According to DD-RSH-CAM, with the vacuum from r2SCAN, a (100)-oriented surface of BaAl₂O₄ (barium aluminum oxide) (Ama2) has an IP (DD-RSH-CAM) of 8.07 eV and a DD-RSH-CAM electron affinity of 0.16 eV.
At the hybrid DFT (HSE06) level, K₂Na₂ZnAs₂ (R3̄m) shows a calculated bandgap of 1.26 eV.
According to r2SCAN+U, YMn₃Al₄O₁₂ (Im3̄) has an energy difference ΔE = E(AFM) − E(FM) with both states in the same structure of -12.4 meV per magnetic atom, a change in ferromagnetic stabilization energy per 1% increase in volume of 0.52 meV per magnetic atom, a ratio of local moment magnitudes in the ferromagnetic state to those in the antiferromagnetic state of 1.00, a relative volume excess of the ferromagnetic state over the antiparallel spin state of 0.06 %, a magnitude of the change in the energy difference between parallel and antiparallel spin configurations on 1% volume expansion of 0.52 meV per magnetic atom and a magnitude of the critical volume strain for the energy crossover of the two magnetic orderings of 23.6 %.
At the DFT-PBE level, UPd₂Ge₂ (I4/mmm) shows a largest local moment of 2.25 μ_B, a magnetisation μ0M of 0.00 T, an abs((N_↑ − N_↓)/(N_↑ + N_↓)) at EF of 0.0 % and a ferromagnetic stabilization energy relative to the lowest competing magnetic order of -24 meV per magnetic atom. Experimentally, it has an ordered moment of 1.97 μB (powder, for U, 4.2 K, neutron diffraction).
According to DFT (r2SCAN), BAsO₃ (Fdd2) has a net magnetic moment μ of 0.00 μB/atom.
According to DFT (r2SCAN), Fe₂Co₄NiCu (I4/mmm) has a largest local moment of 3.00 μ_B, a magnetisation μ0M of 1.80 T, an abs((N_↑ − N_↓)/(N_↑ + N_↓)) at EF of 64 % and a ferromagnetic stabilization energy relative to the lowest competing magnetic order of 166.1 meV per magnetic atom.
At the r2SCAN+rVV10 level, Tl2PdI4Br2 (Pc) shows a volume per atom of 33.5 Å^3/atom.
According to r2SCAN+rVV10, AgInSnSe₄ (I4̄) has a volume per atom of 28.4 Å^3/atom.
At the r2SCAN+rVV10 level, NaInTe₂ (Ibam) shows a volume per atom of 30.9 Å^3/atom. Measurements on NaInTe2 (I4/mcm) find a volume of 31.53 Å³/atom (diffraction).
According to DFT (r2SCAN), LiTbO₂ (P1) has a ΔEf of -3.13 eV per atom.
According to r2SCAN+rVV10, K₂NiOsO₆ (Fm3̄m) has a net magnetic moment μ of 0.00 μB/atom.
At the r2SCAN+rVV10 level, FeZrI (P3̄m1) shows a ΔEf of -0.50 eV per atom.
According to DFT (r2SCAN), Mn₄FeRh (Cmmm) (remark: the magnetic order is undecided) has a net magnetic moment μ of 0.00 μB/atom.
According to DFT (r2SCAN), K₂Mn₄S₅ (C2/m) has a ρ_calc of 2.72 g cm⁻³, a decomposition energy (negative if stable) of 34 meV atom⁻¹ and a cohesive energy (E_coh) of 3.91 eV per atom.
At the DFT (r2SCAN) level, Ni2Si (Pnma) shows a ρ_calc of 7.56 g cm⁻³, a decomposition energy (negative if stable) of -46 meV atom⁻¹, a cohesive energy (E_coh) of 5.19 eV per atom and a DOS at EF of 0.47 per eV per atom. When it is measured, the density is 7.4 g/cm³ (300 K).
At the DFT (r2SCAN) level, Ti₃BC (R3̄m) shows a volume per atom of 12.3 Å^3/atom.
At the hybrid DFT (HSE06) level, Li₆BN₃ (R3̄m) shows a volume per atom of 9.5 Å^3/atom.
At the DFT-PBE level, Cs₂CaO₂ (Ibam) shows a ΔEf of -1.67 eV per atom.
At the DFT-PBE level, Na₂H(OH) (P2/m) shows a ρ_calc of 1.49 g cm⁻³ and a cohesive energy (E_coh) of 2.81 eV per atom.
According to r2SCAN+rVV10, Eu₃GeS₄Br₂ (P31m) has a net magnetic moment μ of 2.10 μB/atom.
At the DFT-PBE level, Gd5Pd2Bi (I4/mcm) shows a net magnetic moment μ of 0.93 μB/atom.
According to r2SCAN+U+rVV10, VF4 (Pmna) has a ΔEf of -2.97 eV per atom. As measured, VF4 (hexagonal) has a formation enthalpy of -1403.3 kJ/mol (298 K).
At the DFT (r2SCAN) level, Fe8H (I-4m2) shows a ρ_calc of 7.73 g cm⁻³, a decomposition energy (negative if stable) of 10 meV atom⁻¹, a cohesive energy (E_coh) of 4.40 eV per atom and a DOS at EF of 0.65 per eV per atom.
At the DFT (r2SCAN) level, LiB (lithium monoboride) (P4̄2m) shows a ρ_calc of 1.53 g cm⁻³, a decomposition energy (negative if stable) of 346 meV atom⁻¹, a cohesive energy (E_coh) of 3.78 eV per atom and a DOS at EF of 0.11 per eV per atom.
According to DFT-PBE, K₄Fe₃F₁₂ (R3̄m) has a ρ_calc of 3.25 g cm⁻³, a decomposition energy (negative if stable) of 6 meV atom⁻¹ and a cohesive energy (E_coh) of 4.17 eV per atom.
At the DFT-PBE level, Rb₃Au₃Sb₂ (R3̄m) shows a ΔEf of -0.47 eV per atom.
According to DFT (r2SCAN), Ca₃As₄ (Fdd2) has a r2SCAN high-frequency relative permittivity of 11.49.
At the hybrid DFT (HSE06) level, Zn₄TlAs₃ (R3̄m) shows a calculated bandgap of 0.00 eV.
According to DFT (r2SCAN), AcMnGe (P6₃/mmc) has a net magnetic moment μ of 0.00 μB/atom.
According to r2SCAN+rVV10, Rb4BiSnI3 (P-3m1) has a ΔEf of -1.23 eV per atom.
At the DFT (r2SCAN) level, SrCo₂H₆ (P3̄1m) shows a ΔEf of -0.27 eV per atom.
At the DFT (r2SCAN) level, PtIn₄ (P4/mmm) shows a calculated bandgap of 0.00 eV.